Simulation summary

With r2SCAN meta-GGA, we obtain for Y4NiS3 in P2/c a bulk modulus of 81 GPa.
Calculations on monoclinic Cd1 O3 Zn2 in Cc, no. 9 with r2SCAN+rVV10 yield a bulk modulus of 137 GPa.
Calculations on rhombohedral Bi1 In1 S2 in R-3m, no. 166 with r2SCAN+rVV10 yield a bulk modulus of 42 GPa.
With r2SCAN meta-GGA, we obtain for Ca3Al2O6 in R-3 a bulk modulus of 113 GPa.
With r2SCAN meta-GGA, we obtain for HfAg in P4/nmm a bulk modulus of 127 GPa.
With r2SCAN meta-GGA, we obtain for Ca6Mg2O in Fm-3m a bulk modulus of 30 GPa.
Calculations on orthorhombic Mg2 O5 W1 in Cmcm, no. 63 with r2SCAN meta-GGA yield a bulk modulus of 133 GPa.
With r2SCAN meta-GGA, we obtain for orthorhombic Au1 Ga3 V12 in Pmmm, no. 47 a bulk modulus of 139 GPa.
With r2SCAN meta-GGA, we obtain for orthorhombic Ir1 O1 Sc3 in Cmcm, no. 63 a bulk modulus of 132 GPa.
With r2SCAN meta-GGA, we obtain for Ca₃Ti₂Si₃O₁₂ garnet a bulk modulus of 150 GPa.
Calculations on Sr2YOsO6 in P21/c with r2SCAN meta-GGA yield a bulk modulus of 153 GPa.
Calculations on orthorhombic Al2 Ca2 Cu1 in Immm, no. 71 with r2SCAN meta-GGA yield a bulk modulus of 49 GPa.
When CaSiO3 (C2/c) is measured, the bulk modulus is 76 GPa (single crystal, single-crystal XRD in diamond anvil cell to 13.6 GPa). Calculations on two-layer pseudowollastonite (CaSiO₃) with r2SCAN+rVV10 yield a bulk modulus of 93 GPa.
With r2SCAN meta-GGA, we obtain for hexagonal Mg₃BN₃ a bulk modulus of 108 GPa.
Calculations on monoclinic I4 Na1 Sb1 in P2/c, no. 13 with r2SCAN+rVV10 yield a bulk modulus of 12 GPa.
With r2SCAN+rVV10, we obtain for W3MoSe8 in P-6m2 a bulk modulus of 52 GPa.
Calculations on tetragonal Ba2 O1 Te1 in P4/nmm, no. 129 with r2SCAN+rVV10 yield a bulk modulus of 41 GPa.
With r2SCAN meta-GGA, we obtain for V2WMo in F-43m a bulk modulus of 245 GPa.
With r2SCAN meta-GGA, we obtain for trigonal Bi1 In1 O6 Te1 in P312, no. 149 a bulk modulus of 138 GPa.
Calculations on monoclinic Ca1 F4 Mg1 in C2/c, no. 15 with r2SCAN meta-GGA yield a bulk modulus of 85 GPa.
With r2SCAN meta-GGA, we obtain for rhombohedral Ba3 Cr2 S6 in R-3c, no. 167 a bulk modulus of 58 GPa.
With r2SCAN meta-GGA, we obtain for Sc5Ge2 in C2/c a bulk modulus of 75 GPa.
Calculations on tetragonal N1 Ti1 Zr1 in I4₁md, no. 109 with r2SCAN meta-GGA yield a bulk modulus of 174 GPa.
With r2SCAN meta-GGA, we obtain for tetragonal B4 Co4 Ta1 Y1 in P4/mmm, no. 123 a bulk modulus of 203 GPa.
Calculations on monoclinic Bi1 La1 O6 Sr2 in P2₁/c, no. 14 with r2SCAN meta-GGA yield a bulk modulus of 117 GPa.
In the lab, Cr2 O3 (R-3c) shows a bulk modulus of 232.5 GPa. Calculations on rhombohedral Cr2 O3 in R-3c, no. 167 with r2SCAN+U yield a bulk modulus of 233 GPa.
Calculations on tetragonal Ag2 I4 Te1 in I4/m, no. 87 with r2SCAN+rVV10 yield a bulk modulus of 17 GPa.
With r2SCAN meta-GGA, we obtain for hexagonal Rh5 W1 in P-62m, no. 189 a bulk modulus of 302 GPa.
Calculations on rhombohedral F6 Hf1 Ni1 in R-3, no. 148 with r2SCAN meta-GGA yield a bulk modulus of 15 GPa.
With r2SCAN meta-GGA, we obtain for Y2FeC2 in Pnma a bulk modulus of 108 GPa.
With r2SCAN meta-GGA, we obtain for trigonal As2 Mg2 Zn1 in P3m1, no. 156 a bulk modulus of 63 GPa.
As measured, LiNbO3 (trigonal, R3c) has a bulk modulus of 117.38 GPa (single crystal, 298 K, Hill average of single-crystal constants, adiabatic, ultrasonic pulse). Calculations on ilmenite LiNbO₃ with r2SCAN meta-GGA yield a bulk modulus of 91 GPa.